Calculated properties

1. cubic LiCu2Si (space group No. 225), at 20 GPa: DFT-PBEsol (remark: without LO-TO splitting) top optical phonon 529 cm-1
2. GeGaAsTe (space group P3m1): DFT (LDA) (remark: doubtful: it relaxed to a cell whose proportions differ from the given one's by over 8%) volume 25.4 Å³/atom
3. CsRbHCl (space group R3m): MS-PBEl volume 38.2 Å³/atom
4. scheelite-type HfSiO4 (space group No. 88): AM05 computed smallest direct gap 4.963 eV
5. rhombohedral MgHgZn3Se5 (space group No. 160): DFT-HSE06 computed smallest direct gap 1.322 eV
6. Pd3Cd2 (space group I4/mmm): DFT-PBEsol lowest optical phonon at the zone centre (negative if imaginary) 92.36 cm⁻¹
7. monoclinic AlInGaBSb3As (space group No. 6): PET-MAD-S 1.6 (machine-learned potential) longitudinal speed of sound in a polycrystal 4.319 km/s, transverse speed of sound in a polycrystal 2.444 km/s, elastic Debye temperature 273.7 K
8. Cs2Sn2PSb (space group P3m1): SOGGA11 elastic constant C13 7.31 GPa, elastic constant C33 31.33 GPa, elastic constant C44 9.29 GPa, Poisson's ratio (Hill average) 0.225, longitudinal speed of sound in a polycrystal 2.574 km/s, transverse speed of sound in a polycrystal 1.533 km/s
9. orthorhombic Hf4PtZn (space group No. 65): PET-OMAD-S (machine-learned potential) (remark: without LO-TO splitting) top optical phonon 167 cm-1
10. orthorhombic BaS3 (space group No. 63): mTASK computed smallest direct gap 2.552 eV; vs experiment: BaS3 (P-421m): optical gap 2.6 eV (give or take 0.1, at room temperature, from a Tauc plot of transmittance, on a polycrystalline film)
11. orthorhombic NaAgSe (space group No. 67): DFT-r2SCAN (remark: doubtful: it relaxed to a cell whose proportions differ from the given one's by over 8%) energy of formation -0.68 eV/atom
12. monoclinic LiFeO2 (space group No. 12): DFT-HSE06 computed band gap 2.59 eV
13. cubic LiHfIrGe (space group No. 216): DFT (LDA) bulk modulus 178 GPa
14. tetragonal RuSn2 (space group No. 140), +1.6% biaxial strain in the (100) plane, other dimensions held: DFT-r2SCAN density of states within about 0.2 eV of the Fermi level 0.608 states/eV per atom, energy relative to the unstrained cell 9.234 meV/atom, mean in-plane stress, positive in tension 4.495 GPa
15. tetragonal LiZnSbO4 (space group No. 82): DFT-r2SCAN energy of formation -1.63 eV/atom
16. cubic Ba2GaTaO6 (space group No. 225): LC-ωPBE computed smallest direct gap 11.09 eV